{"compound": "BaTeSe₂", "space_group": "#10", "method": "r2SCAN+rVV10", "V/N [Å³/atom]": 30.2}
{"compound": "Ti₄ZnC₂Sb", "space_group": "#187", "method": "r²SCAN", "V/N [Å³/atom]": 14.3}
{"compound": "Cm₂AuP₂O", "space_group": "#12", "method": "r²SCAN", "V/N [Å³/atom]": 19.6}
{"compound": "Y₂MgIrO₆", "space_group": "#146", "method": "r²SCAN", "V/N [Å³/atom]": 11.9}
{"compound": "SrNi₂GeAs", "space_group": "#107", "method": "r²SCAN", "V/N [Å³/atom]": 17.7}
{"compound": "Y₆GaTe₃Se₂", "space_group": "#12", "method": "r2SCAN+rVV10", "V/N [Å³/atom]": 26.8}
{"compound": "BaAl₂S₄", "space_group": "#125", "method": "r2SCAN+rVV10", "V/N [Å³/atom]": 25.2}
{"compound": "Tl₂Ag₂PuSe₄", "space_group": "#12", "method": "r2SCAN+rVV10", "V/N [Å³/atom]": 26.1}
{"compound": "Sr₂Mg₃Al", "space_group": "#166", "method": "r²SCAN", "V/N [Å³/atom]": 29.1}
{"compound": "CeTmS₃", "space_group": "#11", "experimental value": "CeTmS3 (Pnma): volume 22.97 Å³/atom (193 K, diffraction)", "method": "r²SCAN", "V/N [Å³/atom]": 22.9}
{"compound": "FeIr7", "space_group": "Fm-3m", "method": "r²SCAN", "V/N [Å³/atom]": 14.0}
{"compound": "NiGeP", "space_group": "#14", "method": "r²SCAN", "V/N [Å³/atom]": 14.4}
{"compound": "CsMn(CN)₃", "space_group": "#225", "experimental value": "volume 18.64 Å³/atom (293 K, diffraction)", "method": "r²SCAN", "V/N [Å³/atom]": 15.9}
{"compound": "Sr₂MnTiO₆", "space_group": "#123", "method": "r2SCAN+U", "V/N [Å³/atom]": 11.5}
{"compound": "YAgTe₂", "space_group": "#38", "method": "r2SCAN+rVV10", "V/N [Å³/atom]": 28.0}
{"compound": "Ca₂Ni₃N₂", "space_group": "#64", "method": "r²SCAN", "V/N [Å³/atom]": 15.4}
{"compound": "YNiSb", "space_group": "F-43m", "experimental value": "volume 20.96 Å³/atom (diffraction)", "method": "r²SCAN", "V/N [Å³/atom]": 21.1}
{"compound": "SrCo(CO₃)₂", "space_group": "#2", "method": "r2SCAN+U", "V/N [Å³/atom]": 11.6}
{"compound": "NiPt₂Cu", "space_group": "#139", "method": "r²SCAN", "V/N [Å³/atom]": 13.3}
{"compound": "Na₂MgGeCl₆", "space_group": "#146", "method": "r²SCAN", "V/N [Å³/atom]": 23.8}
{"compound": "Ag3InTiSe4", "space_group": "P-43m", "method": "r2SCAN+rVV10", "V/N [Å³/atom]": 27.6}
{"compound": "Zr₃Zn₁₁", "space_group": "#71", "method": "r²SCAN", "V/N [Å³/atom]": 15.8}
{"compound": "AgAu₁₂In₆", "space_group": "#2", "method": "r²SCAN", "V/N [Å³/atom]": 20.0}
{"compound": "Sr₂Ni₃PdSb₄", "space_group": "#115", "method": "r²SCAN", "V/N [Å³/atom]": 21.3}